* Ge1 Sb2 Sn1 Te5 [P1], P1 chemical order, 44% hetero-pairs: SevenNet-l3i5 (machine-learned potential) energy relative to the Cm ordering 0.019 meV/atom
* Sc5InN6 [P2/m], -1% uniaxial strain along [010]: PBE lattice parameter a 5.588 angstrom, unit-cell parameter b 3.190 angstrom, lattice parameter c 7.887 angstrom, crystal density 5.003 g/cc, ⟨d_NN⟩ 2.246 angstrom, minimum first-shell distance around N 2.222 angstrom
* ordered Mg0.4Zn0.6O [R3m]: PBEsol V/N 11.9 Å³ per atom
* Ba1 Mn1 Sb2 [I4/mmm], under biaxial strain of -0.5% in the (001) plane: HSE06 maximum spin magnetic moment on a single atom 4.310 μ_B [lab value: Ba1 Mn1 Sb2 (I4/mmm): ordered moment 3.95 μB (for Mn, at 4 K, by neutron diffraction, on a single crystal)]
* Ga3As2Sb [I-4m2]: PBE bulk modulus B 56 GPa
* Zr2Mo2InTe8 [Imm2], +1% biaxial strain in the (001) plane: PBE lattice parameter a 7.893 angstrom, unit-cell parameter b 8.433 angstrom, lattice parameter c 11.47 angstrom, crystal density 6.570 g/cc, ⟨d_NN⟩ 2.768 angstrom, minimum first-shell distance around Mo 2.699 angstrom
* WMoS4 [P2/m]: LDA electronic density of states near the Fermi level (within about 0.2 eV) 0.311 states/eV per atom
* AuSb4 [Ccce]: LAK theoretical electronic band gap 0.00 eV
* Nb1 S3 Se5 W3 [Cm], -1% [001] uniaxial strain: PBE+D3(BJ) strain energy 1.131 meV/atom, applied uniaxial stress (σ > 0 for tension) -1.930 GPa
* TiO [Fm-3m]: PBEsol crystal density 5.609 g/cc, ⟨d_NN⟩ 2.114 angstrom, lattice parameter a 4.229 angstrom, ⟨d_NN⟩ (Ti site, 6-fold coordination) 2.114 angstrom [lab value: density 4.93 g/cm³ (NaCl structure, about 16% of lattice sites vacant), a = 4.177 Å (fcc)]
* NiSeO3F [P21/c]: PBE+U maximum spin magnetic moment on a single atom 1.740 μ_B
* La1 O4 Ta1 [P2/c]: PBEsol m_e* 1.60 m0
* Ge4Sn [C2/m]: PET-OMat-S (machine-learned potential) E_f 0.03 eV atom⁻¹
* Ga1 N4 Y3 [C2/m], under an applied pressure of 6 GPa: SevenNet-l3i5 (machine-learned potential) V/N 13.2 Å³ per atom
* Ca2 Ga1 Pb1 [Amm2], cell parameters taken from Ca2GaSn: rev-vdW-DF2 average Fermi velocity 4.198 10⁵ m/s
* Mo1 Se6 Te2 W3 [P3m1], under biaxial strain of +1.5% in the (0001) plane, other dimensions fixed: LDA theoretical electronic band gap 0.51 eV
* WC-type NbN, under biaxial strain of -1% in the (0001) plane: optB88-vdW lowest q = 0 optical phonon frequency ν_opt (minus sign if imaginary) 524.0 cm-1
* As1 Cr1 I1 Li1 [P3m1]: MACE-MPA-0 (machine-learned potential) E_f -0.38 eV atom⁻¹
* Ag1 Cu4 Ni1 [R-3m]: MACE-MPA-0 (machine-learned potential) lowest q = 0 optical phonon frequency ν_opt (minus sign if imaginary) 90.97 cm-1
* Al1 Ga2 In1 Te4 [P3m1]: PBE+D3(BJ) crystal density 5.265 g/cc, ⟨d_NN⟩ 2.635 angstrom, lattice parameter a 4.122 angstrom, lattice parameter c 33.94 angstrom, ⟨d_NN⟩ (Te site, 3-fold coordination) 2.723 angstrom
* low-temperature Mn4Al11, under biaxial strain of +3.6% in the (100) plane, other dimensions fixed: LDA (remark: doubtful) theoretical electronic band gap 0.00 eV
* Al2 O5 Ti1 [Cmc2_1], +3% strain along [010], no Poisson relaxation: PBEsol (remark: doubtful) m_e* 4.52 m0
* ordered InTe0.5Se0.5 [P4/mmm]: PBEsol (remark: doubtful) electronic density of states near the Fermi level (within about 0.2 eV) 0.495 states/eV per atom, average Fermi velocity 7.017 10⁵ m/s
* Ga1 Nb1 O6 Pb2 [P4/mmm], under biaxial strain of -0.5% in the (100) plane: SCAN theoretical E_g (direct) 1.500 eV